Cd2Ga2S5 (P-3m1) / PET-OMAD-S+D3(BJ) (machine-learned potential) (remark: without LO-TO splitting) / highest zone-center phonon frequency: 438 cm-1
alpha-magnesium dihydride / r2SCAN (remark: doubtful) / mean linear thermal expansion coefficient at 300 K: 4.968 10⁻⁶/K / thermal expansion coefficient across the c axis at 300 K: 3.768 10⁻⁶/K / thermal expansion coefficient along the c axis at 300 K: 7.369 10⁻⁶/K / mean Grüneisen parameter at 300 K: 0.415
Cs2TiTeO6 (Fm-3m) / MACE-MPA-0 (machine-learned potential) / shear modulus (Hill average): 42.66 GPa / Young's modulus (Hill average): 113.7 GPa / elastic constant C11: 129.8 GPa / elastic constant C12: 104.9 GPa / elastic constant C44: 90.93 GPa / Poisson's ratio (Hill average): 0.333
CsGeAs (P3m1) / PBEsol+D3 / lowest optical phonon at the zone centre (negative if imaginary): 67.51 cm⁻¹
Ca2ZrPbO6 (R3) / PBEsol / elastic constant C44: 63.05 GPa / Poisson's ratio (Hill average): 0.303 / longitudinal speed of sound in a polycrystal: 6.130 km/s / transverse speed of sound in a polycrystal: 3.259 km/s / elastic Debye temperature: 454.7 K
Cs2Hg2Br2I3Cl (Pm) / PBEsol / formation energy: -1.1 eV/atom
SrRuZn (P-6m2) / HSE06 / density of states within about 0.2 eV of the Fermi level: 0.544 states/eV per atom / mean Fermi velocity: 5.096 10⁵ m/s / shear modulus (Hill average): 26.73 GPa / Young's modulus (Hill average): 69.67 GPa / elastic constant C11: 119.1 GPa / elastic constant C12: 68.20 GPa
ordered In0.8Al0.2P (I-4m2) / LDA / calculated smallest direct gap: 0.770 eV; vs expt.: In0.8Al0.2P (P63mc): band gap 1.8 eV (nanostructure, 300 K, broad cathodoluminescence peak assigned to the shell)
Sr3Se2Te (P-3m1) / LDA / bulk modulus: 46 GPa
ordered Mg0.25Hg0.75Te (P-43m) / PBEsol / volume: 34 Å³/atom
CdPb3S2Se2 (Pmm2), fixed MgPb3S2Se2 cell / HSE06 / calculated smallest direct gap: 0.566 eV
indium sesquioxide (In2O3) (Pmma) / r2SCAN / highest zone-centre vibration of the computed cell: 643.0 cm⁻¹
PbFCl-type lanthanum fluoroselenide / r2SCAN+D3(BJ) / static dielectric constant: 17
Ta3W5 (Im-3m) / EAM (force field) / shear modulus (Hill average): 116.4 GPa / Young's modulus (Hill average): 303.8 GPa / elastic constant C11: 391.9 GPa / elastic constant C12: 194.3 GPa / elastic constant C44: 129.8 GPa / Poisson's ratio (Hill average): 0.305
WO3 (P21/c), +2.4% shear strain between [001] and [010] / r2SCAN (remark: doubtful: two programs disagree under PBEsol) / mean distance to the nearest neighbour: 1.788 Å / shortest distance from O to its first shell of neighbours: 1.751 Å / longest distance from O to its first shell of neighbours: 2.019 Å
Cd2SnSiP4 (I-42m) / PBEsol (remark: without LO-TO splitting) / highest zone-center phonon frequency: 471 cm-1
Ba3CaFe2O9 (P-3m1) / AM05 (remark: not the ground state) / net magnetic moment: 0.4 μB/atom
V4AuGa (Cmmm) / r2SCAN / volume: 14 Å³/atom
Pd3Cu (Pmmm) / PBEsol / phonon-limited resistivity at 300 K: 14 μΩ cm
ScNiAl2 (Cmcm) / BEEF-vdW / volume: 16 Å³/atom
pyrochlore calcium pyrotantalate, 5 GPa / PBEsol (remark: without LO-TO splitting) / highest zone-center phonon frequency: 926 cm-1
Sc4PSe3 (Pm-3m) / PBEsol / lowest optical phonon at the zone centre (negative if imaginary): 71.39 cm⁻¹
Lu5In (P4/mmm) / PBEsol / lowest optical phonon at the zone centre (negative if imaginary): 50.56 cm⁻¹
Ca2AlCoO5 (P1) / r2SCAN (remark: not the ground state) / volume: 12 Å³/atom
K2CdBr2Cl2 (C2/m), (001)-plane biaxial strain: -2.25% / PET-OMAD-S (machine-learned potential) / volume: 29 Å³/atom
ordered Pd5Mg0.5Zn0.5 (C2/m) / MACE-MPA-0 (machine-learned potential) (remark: without LO-TO splitting) / highest zone-center phonon frequency: 243 cm-1
niobium diphosphide (NbP2) (C2/m), (001)-plane biaxial strain: -1% / AM05 / energy relative to the unstrained cell: 3.197 meV/atom / mean in-plane stress, positive in tension: -3.107 GPa
Mg3SSeTe (Imm2) / r2SCAN+SOC / volume: 27 Å³/atom
RbYO2 (P63/mmc) / PBEsol / static dielectric constant: 14
PbTiF6 (Fm-3m), fixed CaTiF6 cell / r2SCAN (remark: without LO-TO splitting) / highest zone-center phonon frequency: 738 cm-1
CdAl2SiN4 (I-42m), 10 GPa / PBEsol / lowest optical phonon at the zone centre (negative if imaginary): 184.6 cm⁻¹
In2SSe2 (Cm) / r2SCAN-L / volume: 29 Å³/atom